[HSE06] TiSiC₂ (No. 115), uniaxial strain ∥ [100]: +0.8%: computed smallest direct gap = 1.678 eV
[SCAN+rVV10] Mg₂TiO₄ (No. 55): computed smallest direct gap = 3.033 eV
[HISS] HfV2O7 (Pa-3): computed smallest direct gap = 4.835 eV
[PBEsol] Sr₃SiO (No. 74) (remark: doubtful: the gap is so narrow that the bands may be crossed or inverted): computed smallest direct gap = 0.068 eV; vs expt.: Sr3SiO (Pnma): optical gap 0.84 eV (from a Tauc plot for a direct gap, at room temperature, by diffuse reflectance, on a pressed powder)
[evGW0@r²SCAN] chalcopyrite CuInS2 (I-42d), +1% biaxial strain in the (001) plane: computed smallest direct gap = 0.481 eV; vs expt.: unstrained CuInS2 (chalcopyrite, I-42d): band gap 1.53 eV (300 K)
[evGW@r²SCAN] SrLi₂SiSSe₃ (No. 8): computed smallest direct gap = 4.104 eV
[PBEsol+D3(BJ)+SOC] InGaSSe (No. 160), -3% (0001) biaxial strain, out-of-plane dimension fixed: computed smallest direct gap = 0.867 eV
[evGW0@r²SCAN] K₂HfCl₄Br₂ (No. 87), lattice parameters set to Rb₂HfCl₄Br₂ values: computed smallest direct gap = 7.112 eV